[PBE0] CoI₂O₆ [P2₁, monoclinic]: calculated widest gap in the density of states around EF = 4.782 eV, calculated electronic gap between occupied and empty levels = 4.782 eV, highest spin moment of any atom = 2.712 μ_B [lab value: band gap = 3.7 eV (powder, optical absorption edge)]
[r²SCAN] TiTaPtAl₃ [Amm2, orthorhombic], Au dopant on a Pt site, 1 in 6: length of lattice vector a = 3.885 angstrom, length of lattice vector b = 3.889 angstrom, cell length c = 12.44 angstrom, mean dopant–neighbour distance over the 12 closest atoms = 2.833 angstrom, ΔV_atom/V_atom = 0.484 %
[SOGGA] YNi11Si [C2/m], neutral Y-on-Ni antisite (next to 12 Ni, 1 Si and 1 Y), 26-atom cell, from the pure elements (remark: doubtful: it includes the strain energy of another functional's geometry): energy of formation = -1.03 eV
[r²SCAN] double perovskite Ba₂FeWO₆ [Fm-3m, cubic]: length of lattice vector a = 8.093 angstrom [lab value: a = 8.135 Å (diffraction)]
[r²SCAN] CoNi₃CuAl₅ [P4mm, tetragonal], neutral Ni on the Cu site, 40-atom cell: max. displacement of host atoms = 0.045 angstrom
[r²SCAN] Ag3NO3Se [R3c], I substituting for Se, 1 in 4 (remark: doubtful): ΔE_sub = 2.77 eV
[SG4] CaAuAgIn [F-43m], (110) surface, 9.8 Å film (remark: doubtful): N(E) within ~0.2 eV of EF = 0.501 states/eV per atom
[MS0] Pt₆Ga₈Si [R-3, rhombohedral]: N(E) within ~0.4 eV of EF = 0.196 states/eV per atom
[HSE] (11-20) Cs₄BeP₂ surface [R-3m, rhombohedral], 6.0 Å film: VBM depth below vacuum = 1.84 eV
[GGA-PBEsol] (10-10) CaY₂Cu₆ surface [P6/mmm, hexagonal], 12.5 Å film (remark: doubtful): N(E) within ~0.2 eV of EF = 0.647 states/eV per atom
[r²SCAN] VCr2 [Cmcm], (010) surface, 12.2 Å film: surface formation energy = 3.26 J m⁻²
[MS1] VMoPt12Pd2 [I4/mmm] (remark: doubtful: it includes the strain energy of another functional's geometry): ΔHf = -0.28 eV per atom
[GGA-PBEsol] NbVSb₄ [Cm, monoclinic], Ta dopant on a Nb site, 1 in 6: N(E) within ~0.4 eV of EF = 0.353 states/eV per atom
[rev-vdW-DF2+U] wolframite-type indium vanadate: calculated widest gap in the density of states around EF = 1.925 eV, calculated electronic gap between occupied and empty levels = 1.925 eV
[sX-LDA] RbGeSbBr6 [P312], (11-20) surface, 7.2 Å film: calculated band gap = 3.05 eV
[r2SCAN-L] rocksalt hafnium nitride, Ag dopant on a Hf site, 1 in 27 (remark: doubtful): N(E) within ~0.4 eV of EF = 0.267 states/eV per atom
[HSE] Co3AgCu2 [P3m1], (11-20) surface, 7.7 Å film (remark: doubtful: the run may have ended in a false, metastable or unconverged electronic or spin state): highest spin moment of any atom = 2.188 μ_B
[GGA-PBEsol] Y2HfRh2 [P4/mbm], (100) surface, 10.4 Å film: surface formation energy = 1.90 J m⁻²
[HSE] NbW₃S₃Se₅ [Pm, monoclinic], As dopant on a S site (site 2 of 3), 1 in 6: N(E) within ~0.4 eV of EF = 0.283 states/eV per atom
[PET-OMAD-S (machine-learned potential)] Zr₄Zn₂In₅ [P2/m, monoclinic], neutral Zr monovacancy (13-fold site), 33-atom cell, from the pure elements: energy of formation = 1.90 eV
[rSCAN] Bi2YInO6 [Pc] (remark: doubtful: it includes the strain energy of another functional's geometry): mixing energy relative to BiInO₃ and BiYO₃ in the Pna21 structure = 5.008 meV/atom
[r2SCAN+D3(BJ)-ATM] ordered CdGe₀.₅Si₀.₅P₂ [I-4, tetragonal], Hg dopant on a Cd site (site 2 of 2), 1 in 10: ΔE_sub = 0.63 eV
[vdW-DF-cx] TaNbN2 [P-6m2], (11-20) surface, 8.8 Å film: N(E) within ~0.2 eV of EF = 0.540 states/eV per atom
[GGA-PBEsol] Mg2FeTaO6 [R3], Ru substituting for Fe, 1 in 4 (remark: not the ground state): M_tot per cell = 16 μ_B, highest spin moment of any atom = 3.775 μ_B
[r2SCAN+rVV10] 1T-chromium ditelluride [P-3m1, trigonal]: N(E) within ~0.2 eV of EF = 0.423 states/eV per atom, mean Fermi velocity ⟨vF⟩ = 6.376 10⁵ m/s, spin polarization near the Fermi level = 31.82 %, highest spin moment of any atom = 3.063 μ_B
[PET-MAD-S 1.6 (machine-learned potential)] (10-10) Y₃RhIn₂Al₃ surface [P-62m, hexagonal], 12.3 Å film: surface formation energy = 1.25 J m⁻²
[AM05] ordered PbS₀.₇₅Te₀.₂₅ [Cmmm, orthorhombic], P dopant on a S site (site 2 of 2), 1 in 12: calculated electronic gap between occupied and empty levels = 0.000 eV
[HSEsol] (010) Ge₂Si₅C surface [Cm, monoclinic], 9.2 Å film: VBM depth below vacuum = 5.02 eV
[GGA-PBEsol] Hf5C4N [C2/m]: N(E) within ~0.4 eV of EF = 0.161 states/eV per atom
[GGA-PBEsol] Nb₃CN₂ [R32, rhombohedral], Hf dopant on a Nb site (site 1 of 2), 1 in 24: N(E) within ~0.4 eV of EF = 0.361 states/eV per atom
[rVV10] HfZrSnSe₆ [R3, rhombohedral], two-dimensional (2D) nanosheet, 1 layer: electron affinity = 5.84 eV
[rev-vdW-DF2] (010) Sr₂Pt₂Sn surface [C2/c, monoclinic], 8.9 Å film: N(E) within ~0.2 eV of EF = 0.514 states/eV per atom